Calculated properties

We ran optPBE-vdW on SrCu2S2 (space group #139) and found that its calculated direct gap E_g,dir is 1.174 eV.
We ran HISS on Al7N2P5 (space group #160) and found that its calculated direct gap E_g,dir is 1.499 eV.
We ran DSH on CsScGeBr6 (space group #149) and found that its calculated direct gap E_g,dir is 5.475 eV.
We ran HSE06+D3(BJ) on nitrogen (space group #15) and found that its calculated direct gap E_g,dir is 9.697 eV. In experiments on N2 (Pa-3), the optical gap is 8.5 eV (film, 6 K, VUV absorption).
When CaMg2Se3 (space group #164) (same cell size and shape as CaMg2S3) is calculated with RS-DDH, the calculated direct gap E_g,dir is 4.041 eV.
We ran DD-RSH-CAM on CsKAg2ZrS4 (space group #3) and found that its calculated direct gap E_g,dir is 4.416 eV.
We ran GW (G₀W₀@HSE06) on Au2BrI (space group #113) (uniaxial strain ∥ [110]: +1%, transverse dimensions constant) and found that its calculated direct gap E_g,dir is 2.855 eV.
We ran HSE06 on SrCa4O5 (space group #12) ((001) biaxial strain, ε = +0.8%) and found that its calculated direct gap E_g,dir is 5.486 eV.